PET-OMat-S (machine-learned potential) predicts that Ba2CoIn [R3m] (remark: without LO-TO splitting) has a highest zone-center phonon of 162 cm-1.
PBEsol predicts that monoclinic RbAsS2 [Cc] has a volume of 31.4 Å³/atom.
rSCAN predicts that rhombohedral SrAg2Se2 [R-3m] (remark: doubtful: it includes the strain energy of another functional's geometry) has a formation energy of -0.93 eV/atom.
LDA gives tetragonal Pt5Au [P4/mmm] a volume of 15.1 Å³/atom.
r²SCAN gives BaAl2Ge2O8 [P-3] (remark: doubtful: two programs disagree under PBEsol) a mean lattice thermal conductivity at 300 K of 3.279 W/(m K), a lattice thermal conductivity across the c axis at 300 K of 3.778 W/(m K), a lattice thermal conductivity along the c axis at 300 K of 2.281 W/(m K) and a mean lattice thermal conductivity at 300 K with a single isotope of each element of 3.292 W/(m K).
r²SCAN predicts that monoclinic CrCuTe4 [P2/m] (-3% (100) biaxial strain) (remark: without LO-TO splitting) has a highest zone-center phonon of 255 cm-1.
HSE06 gives monoclinic NaGaAs [C2/m] (shear strain of +2.25% between the [001] and [010] directions) a calculated smallest direct gap of 0.957 eV, an energy relative to the unstrained cell of 0.510 meV/atom and a shear stress of 0.309 GPa.
rVV10 gives Ba2Ca2IBr7 [Cm] a bulk modulus of 14 GPa.
LDA gives monoclinic SbS2 [C2/m] (-1% (001) biaxial strain) a calculated smallest direct gap of 0.264 eV.
rVV10 gives Zr2SSe2Te [Pm] (remark: without LO-TO splitting) a highest zone-center phonon of 283 cm-1.
PBEsol predicts that tetragonal TiZrInGa [P4mm] has a bulk modulus of 112 GPa.
AM05 gives hexagonal RbBrF2 [P63/mmc] (+1% (0001) biaxial strain) (remark: without LO-TO splitting) a highest zone-center phonon of 509 cm-1.
r²SCAN gives trigonal GaB2NAs2 [P3m1] (at p = 3 GPa) a lowest optical phonon at the zone centre (negative if imaginary) of 108.8 cm⁻¹.
When unstrained BAs (F-43m) is measured, the volume is 13.63 Å³/atom (diffraction). CHGNet 0.3.0 (machine-learned potential) gives wurtzite BAs [P63mc] (ε_[0001] = -4.5%, uniaxial) a volume of 13.9 Å³/atom.
HSE06 gives cubic TiMnCoSn [F-43m] (+3% (001) biaxial strain) (remark: doubtful) a calculated smallest direct gap of 1.168 eV.
EAM (force field) predicts that tetragonal AgCu2Al [I-4m2] (remark: without LO-TO splitting) has a highest zone-center phonon of 273 cm-1.
HSE06 gives orthorhombic GaAl2As3 [Imm2] (at p = 1 GPa) a calculated band gap of 2.08 eV.
HISS predicts that orthorhombic CsRbCaBrI3 [Imm2] (remark: without LO-TO splitting) has a highest zone-center phonon of 215 cm-1.
Measurements on AgBr (Fm-3m) find a refractive index of 2.253 (at 589.3 nm). HSE06+BSE predicts that rock-salt AgBr has a refractive index at 589 nm with excitons of 2.498.
When unstrained SiP (Cmc21) is measured, the band gap is 1.71 eV. HSE06 predicts that rhombohedral SiP [R3m] (at the lattice parameters of GeP) has a calculated band gap of 0.71 eV.
PBEsol predicts that tetragonal CdSc2Se4 [P-42m] (at the lattice parameters of CdGa2Se4) has a static dielectric constant of 11.1.
PBEsol gives tetragonal LaIrSiC [P4/nmm] a lowest optical phonon at the zone centre (negative if imaginary) of 83.61 cm⁻¹, a resistivity from phonons at 300 K (in the basal plane) of 33.02 μΩ cm, a resistivity from phonons at 300 K (along c) of 22.11 μΩ cm, an electron-phonon coupling constant λ of 0.178 and an electrons' mean free path at 300 K of 17.17 nm.
optB88-vdW predicts that TlGaF4 [P4/mmm] (on the lattice of CsGaF4) has a calculated smallest direct gap of 4.542 eV.
HSE06 predicts that hexagonal ZnMoN2 [P63/mmc] (-1.5% (10-10) biaxial strain) has a calculated smallest direct gap of 2.455 eV, an energy relative to the unstrained cell of 8.101 meV/atom and a mean in-plane stress, positive in tension of -9.139 GPa.
LDA gives Y3Au2Ag [P4/mmm] a density of states within about 0.2 eV of the Fermi level of 0.593 states/eV per atom.
PBEsol predicts that BaCaSn3O8 [Cm] has a bulk modulus of 104 GPa.
In the lab, CuAlS2 (chalcopyrite, I-42d) shows a refractive index of 2.4. PBEsol gives hexagonal CuAlS2 [P63/mmc] a lowest optical phonon at the zone centre (negative if imaginary) of 22.43 cm⁻¹, a mean electronic relative permittivity of 7.085 and a long-wavelength refractive index (mean over directions) of 2.662.
HSE06 predicts that cubic Sr3GeO5 [P-43m] has a formation energy of -2.60 eV/atom.
r²SCAN predicts that rhombohedral InB3P4 [R3m] (at p = 10 GPa) has a calculated band gap of 0.00 eV.
r²SCAN predicts that Mg3TiPd4 [P4/mmm] has a formation energy of -0.68 eV/atom.
vdW-DF3-opt2 predicts that tetragonal Li2ClBr [P-4m2] has a calculated smallest direct gap of 5.066 eV.
r2SCAN+rVV10 gives cubic TiPdNiSi [F-43m] a density of states within about 0.2 eV of the Fermi level of 0.577 states/eV per atom and a mean Fermi velocity of 3.392 10⁵ m/s.